rhombohedral MgAl2O(BO3)2 (#167) by HSE06 => static dielectric constant κ 5.0
rhombohedral Mn2GeTcO6 (#146) by r²SCAN+U => ρ_calc 5.73 g/cm3, E_hull (compound itself excluded from the hull) 1 meV atom⁻¹
tetragonal cobalt iodide CoI6 (#86), transition: Néel by r²SCAN+U fit to orders, Monte Carlo => T_N from exchange constants fitted to spin-configuration energies 1 K
monoclinic barium molybdenum oxide BaMo2O4 (#13) by r²SCAN+U => computed smallest direct gap 2.79 eV
cubic cesium lead chloride Cs2PbCl6 (#225) by r²SCAN+rVV10 => ρ_calc 4.09 g/cm3, E_hull (compound itself excluded from the hull) -67 meV atom⁻¹, crystal binding energy relative to isolated atoms 3.08 eV/atom
triclinic Fe3(HPO4)2(OH)5·H2O (#1) by r²SCAN+rVV10 => net magnetization 0.18 μB per atom
monoclinic Na2(N3)I (#14) by r²SCAN => net magnetization 0.00 μB per atom
tetragonal thallium lanthanum telluride TlLaTe2 (#123) by HSE06 => computed band-gap energy 0.00 eV
orthorhombic KSi2N3 (#36) by a learned potential, at 300 K with vibrations, on a structure that the potential relaxed and DFT didn't => volume at 300 K from a machine-learned potential including vibrational effects 11.20 Å3/atom
monoclinic KCu(CN)2 (#12) by r²SCAN => net magnetization 0.00 μB per atom
Ca4CoO5 (R-3m) by r²SCAN+U+rVV10 => formation energy per atom -2.86 eV/atom
cubic nickel chloride NiCl2 (#227) by r²SCAN+U => maximum on-site magnetic moment 1.67 μ_B, saturation magnetisation μ_0M_s 0.38 T, energy of the lowest non-ferromagnetic order relative to the ferromagnetic state 3 meV per magnetic atom; vs measured: NiCl2 (R-3m): ordered moment 2.11 μB (for Ni)
KNaSO4 (P3m1) by r²SCAN => ρ_calc 2.73 g/cm3, E_hull (compound itself excluded from the hull) 15 meV atom⁻¹, crystal binding energy relative to isolated atoms 4.30 eV/atom
orthorhombic intermetallic PdSn4 (#68) by r²SCAN => modulus of rigidity 26 GPa, Young's modulus 69 GPa
monoclinic lithium gadolinium oxide LiGdO2 (#14) by PBE => maximum on-site magnetic moment 6.80 μ_B, saturation magnetisation μ_0M_s 0.00 T, energy of the lowest non-ferromagnetic order relative to the ferromagnetic state -6 meV per magnetic atom
Ba2LaNbO6 (I4/m) by r²SCAN => formation energy per atom -3.29 eV/atom
CrRuO4 (I41md) by r²SCAN => atomic volume 10.1 Å3/atom
rhombohedral Cr4Se4Cl3F (#160) by r²SCAN => atomic volume 21.2 Å3/atom
orthorhombic perovskite NaVF3 by r²SCAN+U => maximum altermagnetic splitting ΔE_max 0.01 eV, average altermagnetic spin splitting 0.001 eV, E(lowest non-altermagnetic order) − E(lowest altermagnetic order) 0.2 meV per magnetic atom
orthorhombic nickel rhenium oxide NiReO4 (#65) by r²SCAN+U => ρ_calc 8.07 g/cm3, E_hull (compound itself excluded from the hull) 45 meV atom⁻¹
tetragonal strontium manganese chloride SrMnCl4 (#88) by r²SCAN+U+rVV10 => ρ_calc 3.04 g/cm3, E_hull (compound itself excluded from the hull) 20 meV atom⁻¹
defect chalcopyrite ZnAl2Se4 by HSEsol => formation energy per atom -0.98 eV/atom
tetragonal intermetallic Ti2TcHg (#123) by r²SCAN => ρ_calc 9.85 g/cm3, E_hull (compound itself excluded from the hull) -3 meV atom⁻¹, crystal binding energy relative to isolated atoms 4.39 eV/atom, electronic density of states at the Fermi level N(EF) 0.74 per eV per atom
SmErCl6 (P-6) by r²SCAN (remark: 4f moments left out) => net magnetization 0.00 μB per atom